According to PET-OMat-S (machine-learned potential), trigonal NbMoN2 (P3m1, No. 156) has an elastic constant C44 of 12.90 GPa.

According to PET-OMat-S (machine-learned potential), rhombohedral TiNbRu4Al2 (R-3m, No. 166) has an elastic constant C44 of 97.01 GPa, a ν (Hill average) of 0.303, a speed of sound (longitudinal, polycrystalline) of 6.317 km/s, a polycrystalline shear wave velocity of 3.360 km/s and a Debye characteristic temperature from elastic data of 458.3 K.

According to MACE-MPA-0 (machine-learned potential), D022 TiAl3 has an elastic constant C44 of 96.42 GPa, a ν (Hill average) of 0.222, a speed of sound (longitudinal, polycrystalline) of 8.389 km/s, a polycrystalline shear wave velocity of 5.014 km/s and a Debye characteristic temperature from elastic data of 661.5 K. In experiments on it, the C44 is 92 GPa (tetragonal, single crystal), the Poisson's ratio is 0.196 (ultrasonic pulse echo) and the Debye temperature is 681 K (single crystal, 295 K, from elastic constants, ultrasonic velocities).

At the GFN1-xTB (tight binding) level, InN shows an elastic constant C44 of 22.84 GPa, a ν (Hill average) of 0.335, a theoretical Vickers hardness (Hv, empirical model) of 4.310 GPa, a speed of sound (longitudinal, polycrystalline) of 4.326 km/s, a polycrystalline shear wave velocity of 2.156 km/s and a Debye characteristic temperature from elastic data of 277.8 K. Measurements on it find a Vickers hardness of 11.2 GPa and a Debye temperature of 660 K (298 K). Measurements on InN (P63mc) find a C44 of 55 GPa (film, grazing-incidence inelastic x-ray scattering).